DFT results

Crystal, Symmetry, System, Functional, Bulk modulus [GPa], experiment
Al2AsSb, P3m1, -, PET-OMat-S (machine-learned potential), 57, -
hexagonal WC, P-6m2, on the lattice of WN, DFT-PBEsol, 447, "WC (P-6m2): bulk modulus 383.8 GPa (polycrystal, ultrasonic velocities to 14 GPa)"
Mn-Fe-Co-Ni compound MnFeCoNi5, Pmmm, -, SevenNet-0 (machine-learned potential), 153, -
CSi3, P3m1, -, DFT (LDA), 117, -
FeSi-type RuSi, P2_13, -, DFT-r2SCAN, 222, -
NbAs (niobium arsenide), I4_1md, in the NbP lattice, CHGNet 0.3.0 (machine-learned potential), 288, "NbAs (tetragonal, I41md): bulk modulus 179.6 GPa (powder, 300 K, high-pressure XRD)"
Ti-W-Al-Co compound TiW2AlCo8, P3m1, -, EAM (force field), 179, -
fcc Ir, -, -, DFT-PBE, 351, "bulk modulus 341 GPa (fcc, powder, 300 K, XRD in diamond-anvil cell)"
HfTiN2, C2/m, -, MACE-MPA-0 (machine-learned potential), 256, -
Zr-Ti-Zn-Al compound Zr3TiZnAl3, Pm, -, PET-OMat-S (machine-learned potential), 100, -
Ge3C, P3m1, -, GFN1-xTB (tight binding), 94, -
B2NP, P3m1, -, DFT-PBEsol, 224, -
Al3PAs2, P6_3mc, -, GFN1-xTB (tight binding), 68, -
InGa3S4, P3m1, on the lattice of InGa3Se4, PBE+D3(BJ), 12, -
VMo3C2, Pc, -, PET-OMAD-S (machine-learned potential), 270, -
MoSnPt2S8 (molybdenum tin platinum sulfide), C2/m, -, PET-OMat-S (machine-learned potential), 42, -